Computed values

Compound & Symmetry & Case & Theory & Remark & Result & lab value \\
\hline
(10$\bar{1}$1) Ru$_{2}$IrO$_{6}$ surface & P$\bar{3}$m1 & 11.2 Å film & LDA & - & workfunction 6.10 eV & - \\
InAl$_{3}$PAs$_{3}$ & Pm & neutral As monovacancy (site 1 of 6), 32-atom cell & PBEsol & doubtful & M$_{tot}$ per cell 0.184 μB; maximum local spin moment 0.020 μB & - \\
CaMg$_{2}$LaAg$_{4}$ & R$\bar{3}$m & neutral Ag monovacancy (14-fold site), 32-atom cell & HISS & - & DOS near E$_{F}$ (about ±0.4 eV) 0.481 states/eV per atom & - \\
PbSe2 & I4/mcm & Cl substituting for Se, 1 in 16 & r2SCAN & - & computed energy gap between occupied and unoccupied states 0.000 eV & - \\
(110) Sc$_{3}$ZnAl$_{2}$ surface & P4/mmm & 7.0 Å film & PBEsol & doubtful: the cells may differ in a second way, such as a distortion that only some of them made, so their differences needn't come from the stated change & workfunction 3.96 eV & - \\
SrTiF5 & C2/c & Pb substituting for Ti, 1 in 4 & vdW-DF-cx & - & computed largest energy gap near the Fermi level 2.848 eV; computed energy gap between occupied and unoccupied states 0.000 eV & - \\
Au$_{12}$Ag$_{3}$Zn & P4/mmm & neutral Au monovacancy (site 1 of 5), 32-atom cell & LDA & - & DOS near E$_{F}$ (about ±0.4 eV) 0.287 states/eV per atom & - \\
LaIrAl3 & - & (100) film, about 9 Å thick, with In for the outermost Al & rev-vdW-DF2 & doubtful & DOS near E$_{F}$ (about ±0.2 eV) 0.708 states/eV per atom & - \\
AuAs$_{2}$F$_{12}$ & P$\bar{1}$ & Cl-on-F substitution (site 5 of 6), 1 in 24 & HSE06+D3(BJ) & - & DOS near E$_{F}$ (about ±0.4 eV) 0.020 states/eV per atom & - \\
infinite-layer CaCuO$_{2}$ & - & Pd-on-Cu substitution, 1 in 8 & r2SCAN & - & ΔE$_{sub}$ 0.79 eV & - \\
GdFeO3-type BiRhO$_{3}$ & - & - & HSE06 & - & computed minimum direct band gap 2.009 eV & - \\
indium zinc sulfide (ZnIn$_{2}$S$_{4}$) & - & two-dimensional (2D) nanosheet & HSE12s & doubtful & computed largest energy gap near the Fermi level 0.325 eV & - \\
Fe5Ir & P4/mmm & (101) surface, 10.7 Å film & PET-OMat-S (machine-learned potential) & - & surface energy σ 2.52 J/m2 & - \\
Hf$_{4}$Pt$_{4}$AlInSb$_{2}$ & I$\bar{4}$ & - & r2SCAN & - & polycrystalline transverse sound velocity 2.371 km/s; θ$_{D}$^el 286.5 K & - \\
TiCoAl & Cmcm & - & HSE12 & - & DOS near E$_{F}$ (about ±0.2 eV) 0.201 states/eV per atom & - \\
(11$\bar{2}$0) HfAuZn$_{4}$ surface & P6/mmm & 6.4 Å film & r²SCAN+D3(BJ)+SOC & - & DOS near E$_{F}$ (about ±0.2 eV) 0.408 states/eV per atom & - \\
(100) Hf$_{4}$Se surface & I$\bar{4}$2d & 12.4 Å film & optB88-vdW & - & workfunction 2.85 eV & - \\
Cs$_{4}$Na$_{2}$Li$_{2}$TeSe$_{3}$ & Fmm2 & - & PET-OMat-S+D3(BJ) (machine-learned potential) & - & heat of formation -1.14 eV atom⁻¹ & - \\
(001) SrAgCrTe$_{3}$ surface & P2$_{1}$/m & 9.4 Å film & PBEsol+U & - & net magnetic moment μ 0.54 Bohr magnetons per atom & - \\
(11$\bar{2}$0) MnFe$_{3}$Ni surface & R3m & 7.3 Å film & r2SCAN & - & net magnetic moment μ 2.50 Bohr magnetons per atom & - \\
(100) LaPd$_{5}$Ag$_{2}$ surface & I4/mmm & 6.2 Å film & HSE06 & - & computed band gap E$_{g}$ 0.00 eV & - \\
Mn$_{4}$Co$_{5}$Pd & P4/mmm & - & PBEsol & - & net magnetic moment μ 1.67 Bohr magnetons per atom & - \\
Ti2InN & R-3m & Ga substituting for In, 1 in 7 & HSEsol & - & DOS near E$_{F}$ (about ±0.4 eV) 0.344 states/eV per atom & - \\
(010) SrY$_{2}$Ni$_{4}$Ga$_{2}$ surface & C2/m & 4.1 Å film & PBEsol & - & workfunction 2.65 eV & - \\
TiNiCo$_{6}$ & Fm$\bar{3}$m & - & MACE-MPA-0 (machine-learned potential) & - & polycrystalline transverse sound velocity 3.143 km/s; θ$_{D}$^el 466.1 K & - \\
scandium monotelluride (ScTe) & P4/nmm & (110) face, 14.1 Å film & BEEF-vdW & - & computed band gap E$_{g}$ 0.00 eV & - \\
In$_{6}$N$_{3}$PAs$_{2}$ & P31m & - & LDA & doubtful: it includes the strain energy of another functional's geometry & heat of formation 0.02 eV atom⁻¹ & - \\
Sr$_{5}$MgZn$_{2}$ & Fmmm & neutral Mg monovacancy, 32-atom cell, from the pure elements & r2SCAN & - & ΔE$_{f}$ 0.47 eV & - \\
(10$\bar{1}$0) Ti$_{3}$Nb$_{3}$Ge$_{2}$Si surface & P$\bar{6}$2m & 17.7 Å film & LDA & doubtful: it includes the strain energy of another functional's geometry & surface energy σ 2.51 J/m2 & - \\
Ba2GaAsP & Pmmn & (100) surface, 6.4 Å film & PBEsol & - & workfunction 3.18 eV & - \\
chalcopyrite MgSiP2 & I-42d & Ga substituting for Mg, 1 in 16 & HSE06 & - & computed largest energy gap near the Fermi level 1.854 eV; computed energy gap between occupied and unoccupied states 0.000 eV & undoped MgSiP2 (I-42d): band gap 2.2 eV \\
(010) Y$_{3}$RhNi surface & P2$_{1}$/m & 11.8 Å film & r2SCAN & - & mean nearest-neighbor separation 2.673 Å; vertical distance between the film's topmost and bottommost nuclei 10.74 Å; shortest interatomic contact 2.269 Å & - \\